DFT-PBEsol predicts that CoAg (space group Pm3̄m) (remark: without LO-TO splitting) has a maximum zone-center phonon frequency (no LO-TO splitting) of 227 1/cm.

DFT-PBE gives Sc7InN8 (space group R-3m) (+3.38% shear strain between [0001] and [1-100]) a theoretical minimum vertical band gap of 1.080 eV.

DFT (LDA) predicts that SnGe (space group Pmma) (at 6 GPa) has an atomic volume of 25.4 Å^3/atom.

r²SCAN+D4 gives beta-BiI an atomic volume of 41.3 Å^3/atom. Experiment gives it a volume of 39.78 Å³/atom (diffraction).

DFT-r2SCAN predicts that Hf3Ti3N4 (space group R32) (at 4 GPa) has a volume change of -1.663 %.

MACE-MPA-0 (machine-learned potential) gives InAgZr₂O₆ (space group I4̄2m) (remark: without LO-TO splitting) a maximum zone-center phonon frequency (no LO-TO splitting) of 754 1/cm.

DFT-PBEsol gives HFeS₂ (space group Cmcm) (remark: doubtful) an average DOS within approximately ±0.4 eV of the Fermi level of 0.657 states/eV per atom.

optB88-vdW predicts that vacancy-ordered double perovskite Rb2SnCl6 (space group Fm-3m) has an atomic volume of 29.0 Å^3/atom. Experimentally, it has a volume of 28.94 Å³/atom (diffraction).

DFT-PBEsol gives InGaAsSb (space group Pmm2) (-1.5% biaxial strain in the (010) plane) a ΔE vs. the undeformed cell of 4.358 meV per atom and a mean in-plane stress σ_∥ (positive = tensile) of -1.606 GPa.

GFN1-xTB (tight binding) predicts that h-BN (space group P63/mmc) (+3.38% shear strain between [11-20] and [1-100]) has a theoretical E_gap of 3.35 eV. Measurements on unstrained BN (hexagonal (α-BN), P63/mmc) find a band gap of 6.0 eV (approximate).

PET-OMat-S (machine-learned potential) predicts that PtNiGe₂ (space group Pmc2₁) (-2% uniaxial strain along [001]) has an atomic volume of 15.2 Å^3/atom.

DFT-PBEsol gives B4N2AsP (space group P1) (+1% uniaxial strain along [001]) a maximum first-shell P–neighbour separation r_max of 2.006 Å and an average strain perpendicular to the loading direction of -0.383 %.

r²SCAN+rVV10 predicts that RuCo₃NiSi₁₀ (space group Cm) (at 12 GPa) has an average DOS within approximately ±0.4 eV of the Fermi level of 0.301 states/eV per atom.

PBE0@PBE gives AgTaO₃ (space group R3̄c) a theoretical E_gap of 4.45 eV.

LAK predicts that TaNb2N3 (space group C2/m) (at 15 GPa) has an average DOS within approximately ±0.4 eV of the Fermi level of 0.354 states/eV per atom.

GW (G0W0 from PBE) predicts that HfSSe (space group P2₁/m) has a theoretical minimum vertical band gap of 1.463 eV.

PET-OMat-S (machine-learned potential) gives NaLiB₂O₄ (space group I4̄) an atomic volume of 8.1 Å^3/atom.

optB86b-vdW predicts that MgMnBi (space group F4̄3m) has a magnetization M of 1.24 Bohr magnetons per atom.

DFT-HSE06 predicts that FeSi-type RuSi (space group P213) (at 4.5 GPa) (remark: doubtful: the step to a band edge, which was taken from another method's bands, may not hold here) has a theoretical minimum vertical band gap of 0.740 eV. Experiment gives RuSi (P213) at ambient pressure a band gap of 0.31 eV (activated resistivity).

DFT-PBE gives hexagonal InN a stiffness matrix element C44 of 47.04 GPa, a ν_VRH of 0.309, an empirical Vickers hardness estimate of 8.032 GPa, a longitudinal wave speed c_L in a polycrystal of 5.377 km/s, an isotropic aggregate V_S of 2.829 km/s and a Debye characteristic temperature from elastic data of 373.0 K. In the lab, InN (P63mc) shows a Knoop hardness of 1140 kgf/mm² (wurtzite) and a Debye temperature of 660 K (wurtzite, calorimetric, calorimetry). In the lab, InN (P63mc) shows a C44 of 55 GPa (film, grazing-incidence inelastic x-ray scattering).

PET-OMat-S (machine-learned potential) gives W2MoSi6 (space group C2/m) (remark: without LO-TO splitting) a maximum zone-center phonon frequency (no LO-TO splitting) of 431 1/cm.

DFT (LDA) gives NiAgAl₃ (space group P3m1) (+2.4% biaxial strain in the (0001) plane) an atomic volume of 15.5 Å^3/atom.

MEAM (force field) predicts that Mn₂Fe₃Ni₅ (space group P2/m) (+3% biaxial strain in the (001) plane) (remark: doubtful: it relaxed to a cell whose proportions differ from the given one's by over 8%) has a ΔE vs. the undeformed cell of 16.47 meV per atom and a mean in-plane stress σ_∥ (positive = tensile) of 7.266 GPa.

MACE-MPA-0 (machine-learned potential) gives Sn₄Ge₃Pb₃ (space group Imm2) a formation energy of 0.17 eV/atom.

DFT-PBEsol gives MgSiO₃ (space group Cm) (at 2.5 GPa) a theoretical E_gap of 1.75 eV. In the lab, MgSiO3 (enstatite, Pbca) at ambient pressure shows a band gap of 8.8 eV (300 K, normal-incidence specular reflectance).

DFT-PBE predicts that Mn3RhN (space group Pm-3m) (+3.6% biaxial strain in the (001) plane) (remark: doubtful) has an average DOS within approximately ±0.2 eV of the Fermi level of 1.522 states/eV per atom, a ΔE vs. the undeformed cell of 48.00 meV per atom and a mean in-plane stress σ_∥ (positive = tensile) of 18.56 GPa.

DFT-PBE predicts that HfNb4N5 (space group I4/mmm) (at 3 GPa) has an atomic volume of 10.9 Å^3/atom.

PET-OMAD-S (machine-learned potential) gives Mo (space group Im-3m) (+0.8% biaxial strain in the (001) plane) an atomic volume of 15.5 Å^3/atom. Experimentally, unstrained Mo (Im-3m) has a volume of 15.57 Å³/atom (diffraction).

PBE+D3(BJ) gives InGaS₂ (space group P6₃mc) (on the lattice of InGaSe2) a theoretical minimum vertical band gap of 0.554 eV.

PET-OMAD-S (machine-learned potential) predicts that Sr4Cd4Pb3Te3 (space group Cm) has a B_0 of 31 GPa.

PET-OMAD-S (machine-learned potential) gives Hf₃Zr₃Al₆C₁₀ (space group P3m1) a Voigt–Reuss–Hill shear modulus of 147.6 GPa, a Hill-averaged Young's modulus of 353.9 GPa, a stiffness matrix element C11 of 391.4 GPa, a stiffness matrix element C12 of 122.1 GPa, a stiffness matrix element C13 of 97.43 GPa and a stiffness matrix element C33 of 350.4 GPa.

PBE0@PBE predicts that SnGeSi10 (space group Cm) has a theoretical E_gap of 1.47 eV.